DFT results

formula & symmetry & case & measured & method & remark & result \\
\hline
rhombohedral Sc$_3$InN$_4$ & R$\bar{3}$m, no. 166 & (0001) in-plane biaxial strain of -2% & - & DFT-PBEsol & - & V/N 11.2 Å^3/atom \\
cubic Sb & Pm$\bar{3}$m, no. 221 & - & - & DFT (LDA) & doubtful & electronic DOS in a window of about ±0.2 eV centered on the Fermi energy 0.470 states/eV per atom \\
IrWO5 & Amm2 & - & - & DFT-PBEsol & - & Θ$_D$ (elastic) 467.7 K \\
wurtzite InAs & - & (0001) in-plane biaxial strain of -1% & unstrained InAs (F-43m): volume = 27.79 Å³/atom (diffraction) & SevenNet-0 (machine-learned potential) & - & V/N 29.3 Å^3/atom \\